ScFeO3 (space group Amm2) / PBEsol+SOC (remark: not the ground state) / magnetic moment 0.84 μB per atom
D019 Mn3Ge, +2.4% biaxial strain in the (11-20) plane / r2SCAN+rVV10 / magnetic moment 2.71 μB per atom; vs experiment: unstrained Mn3Ge (D0_22, I4/mmm): saturation moment per atom = 0.23 μB (298 K, composition Mn3.4Ge)
tetragonal Pt2PdFe (space group P4/mmm), +1.5% uniaxial strain along [110] / r2SCAN / magnetic moment 1.17 μB per atom
tetragonal Mo5Er (space group P4/mmm) / LDA (remark: doubtful: the run may have ended in a false, metastable or unconverged electronic or spin state) / magnetic moment 0.00 μB per atom
rhombohedral Ni3Pt (space group R-3m) / AM05 / magnetic moment 0.57 μB per atom; vs experiment: Ni0.75Pt0.25 (alloy): saturation moment per atom = 0.44 μB
corundum vanadium sesquioxide (space group R-3c), -1% biaxial strain in the (11-20) plane / optB88-vdW / magnetic moment 0.44 μB per atom
tetragonal Pt2CoHf (space group P4/mmm) / PBEsol (remark: doubtful: it relaxed to a cell whose proportions differ from the given one's by over 8%) / magnetic moment 0.21 μB per atom
FePt2Cu (space group P4/mmm) / LDA (VWN) / magnetic moment 0.86 μB per atom
monoclinic PbRhCo2Y2 (space group C2/m) / vdW-DF-cx / magnetic moment 0.12 μB per atom
tetragonal MoCs2F5 (space group P4/mmm), -0.75% biaxial strain in the (001) plane / r2SCAN+D3(BJ)-ATM (remark: not the ground state) / magnetic moment 0.38 μB per atom
orthorhombic VClBr3 (space group Pmn2_1) / HSE06+D3(BJ) / magnetic moment 0.20 μB per atom
tetragonal ZnFe2Y3 (space group P4/mmm) / TASK / magnetic moment 0.53 μB per atom
cubic SnCoMn2 (space group F-43m), +2.4% uniaxial strain along [111] / r2SCAN / magnetic moment 2.25 μB per atom; vs experiment: unstrained SnCoMn2 (F-43m): saturation moment per atom = 0.745 μB (polycrystal, 5 K, SQUID)
tetragonal AlNi7 (space group I4/mmm), +0.75% biaxial strain in the (100) plane / HSE06 / magnetic moment 0.63 μB per atom
rhombohedral WMnF6 (space group R-3) / PBEsol+SOC / magnetic moment 0.39 μB per atom
CsOsF6 (space group R-3), +1.5% uniaxial strain along [1-100] / GAM / magnetic moment 0.38 μB per atom
FeCo2NiN (space group P4/mmm) / r2SCAN+rVV10 / magnetic moment 1.33 μB per atom
monoclinic FeCa2N2 (space group C2/m) / r2SCAN (remark: not the ground state) / magnetic moment 0.41 μB per atom
rhombohedral NiGeO3 (space group R3c), on the lattice of NiSnO3 / LDA / magnetic moment 0.40 μB per atom
tetragonal CoNiCu2 (space group P4/mmm) / r2SCAN / magnetic moment 0.67 μB per atom
ilmenite nickel titanate, -0.5% uniaxial strain along [0001] / HSE06 (remark: not the ground state) / magnetic moment 0.40 μB per atom; vs experiment: unstrained NiTiO3 (R-3): saturation moment per atom = 0.446 μB (in a saturating field, 1.5 K, pulsed-field magnetisation)
VAu5 (space group P2/m), +1.5% biaxial strain in the (001) plane / optB88-vdW / magnetic moment 0.00 μB per atom
MnCoF6 (space group R-3) / PBEsol (remark: not the ground state) / magnetic moment 0.75 μB per atom
hexagonal ZnAuNd2Si2 (space group P-6m2), at 2 GPa / HSE06 (remark: doubtful: the run may have ended in a false, metastable or unconverged electronic or spin state) / magnetic moment 1.22 μB per atom